1. FeCoNi (Amm2, orthorhombic), (001)-plane biaxial strain: +3%, cell clamped out of plane: MACE-MPA-0 (machine-learned potential) energy relative to the unstrained cell 23.95 meV/atom, mean in-plane stress, positive in tension 10.45 GPa
2. CuSn4 (Ccce, orthorhombic), -3% (010) biaxial strain: PBEsol (remark: doubtful: the k-mesh, or the interpolation on it, may be too coarse) mean in-plane stress, positive in tension -4.527 GPa
3. HfTiTaN3 (P3m1, trigonal): LDA density 12.18 g/cm³, mean distance to the nearest neighbour 2.155 Å, lattice constant a 3.072 Å, lattice constant c 7.497 Å, mean distance from the Ta site to its 6 nearest neighbours 2.178 Å
4. SiO2 (P6222): PBE calculated smallest direct gap 5.831 eV [expt.: SiO2 (P42/mnm): optical gap = 8.75 eV (single crystal, 290 K, optical absorption threshold)]
5. NbZrTi2Si4 (Pmmm, orthorhombic): PBEsol lattice constant a 3.630 Å, lattice constant b 4.455 Å, lattice constant c 7.584 Å, density 5.309 g/cm³, mean distance to the nearest neighbour 2.594 Å, shortest distance from Nb to its first shell of neighbours 2.678 Å
6. MnS2 (manganese disulfide) (Pnnm, orthorhombic), under uniaxial strain of -1.5% in the [100] direction: AM05 net magnetic moment 0.00 μB per atom
7. pyrite-type palladium disulfide (Pa-3, cubic): PBE calculated band gap 0.00 eV [expt.: PdS2 (Pbca): band gap = 0.7 eV]
8. ordered In0.25Ga0.75P (R3m, rhombohedral): LDA mean electron effective mass 0.06 electron masses
9. MnCoB2 (Pmn21, orthorhombic), under uniaxial strain of +1% in the [100] direction: PET-OMat-S (machine-learned potential) volume 8.1 Å³ per atom
10. MnAlO3 (P-1, triclinic), -1.2% (001) biaxial strain: PBE lattice constant a 4.755 Å, lattice constant b 4.887 Å, lattice constant c 5.209 Å, density 4.542 g/cm³, mean distance to the nearest neighbour 1.864 Å, shortest distance from Mn to its first shell of neighbours 1.864 Å
11. ordered In0.25Ga0.75N (Cm, monoclinic), -3% (100) biaxial strain: r2SCAN+rVV10 calculated band gap 1.34 eV [expt.: In0.25Ga0.75N (alloy, P63mc): band gap = 2.55 eV (film, 105 nm, 295 K, optical transmission)]
12. NaSbBr2Cl2 (Pm, monoclinic), +2% (100) biaxial strain: PBE0@PBE calculated band gap 3.13 eV
13. CeGeO4 (cerium(IV) germanate) (C2/c, monoclinic), using the CeHfO4 cell parameters: PBEsol calculated smallest direct gap 1.347 eV
14. clinopyroxene calcium magnesium metasilicate: PBE shortest distance from Ca to its first shell of neighbours 2.347 Å, longest distance from Ca to its first shell of neighbours 2.822 Å
15. RuCo (Pm, monoclinic): PBEsol volume 11.9 Å³ per atom
16. Ga2Al2P3As (R3m, rhombohedral): MACE-MPA-0 (machine-learned potential) bulk modulus 86 GPa